First-principles data

In experiments on K5As4 (C2/m), the formation enthalpy is -452.7 kJ/mol, or -0.5213 eV/atom (298 K).
Task: estimate the r2SCAN+rVV10 result for K5As4 in C2/m.
Answer: ΔH_f -0.59 eV atom⁻¹

Task: estimate the r2SCAN+rVV10 result for Rb2GeBr6 in Fm-3m.
Answer: volume per atom 31.1 Å³ per atom

Task: estimate the PBE result for Sc3NiAl3Si2 in P-62m.
Answer: mass density 3.67 g/cm³, decomposition energy (negative if stable) -39 meV per atom, E_coh 4.80 eV atom⁻¹ and electronic DOS g(E_F) 0.45 per eV per atom

Task: estimate the PBE result for Rb3TaSe4 in R3c.
Answer: volume per atom 37.6 Å³ per atom

Q: What does r2SCAN give for K5Mo11O31 in Amm2?
A: The ΔH_f is -2.18 eV atom⁻¹.

Q: What does r2SCAN give for CsNbF6 in R-3?
A: The total magnetic moment per atom is 0.00 μB/atom.

Task: estimate the r2SCAN result for Hf2Ta2O9 in P2_1/c.
Answer: mass density 10.71 g/cm³, decomposition energy (negative if stable) 23 meV per atom and E_coh 7.57 eV atom⁻¹

Task: estimate the r2SCAN result for TiFe2B2 in Pmm2.
Answer: mass density 6.05 g/cm³, decomposition energy (negative if stable) 77 meV per atom, E_coh 5.87 eV atom⁻¹ and electronic DOS g(E_F) 0.37 per eV per atom

Measurements on Ba2FeMoO6 (Fm-3m) find a volume of 13.13 Å³/atom (diffraction).
Q: What does r2SCAN give for Ba2FeMoO6 in P6_3mc?
A: The volume per atom is 13.7 Å³ per atom.

Q: What does r2SCAN give for Fe3Ir3Ga2 in I-42d?
A: The ΔH_f is -0.34 eV atom⁻¹.

Task: estimate the r2SCAN result for K2MgMo2O8·2H2O in P-1.
Answer: volume per atom 13.1 Å³ per atom

Q: What does r2SCAN+U give for Li4FeCr3O8 in C2/m?
A: The calculated lowest direct bandgap is 2.25 eV.

Q: What does HSE06 give for SrMnNiAs2 in P4/nmm?
A: The calculated band gap is 0.00 eV.

Q: What does PBE give for LiVWO6 in Ama2?
A: The volume per atom is 37.0 Å³ per atom.

Q: What does PBE give for RbSi2BO6 in Cc?
A: The volume per atom is 13.5 Å³ per atom.

Task: estimate the r2SCAN result for Ba2CoF6 in I4/mmm.
Answer: ΔH_f -3.54 eV atom⁻¹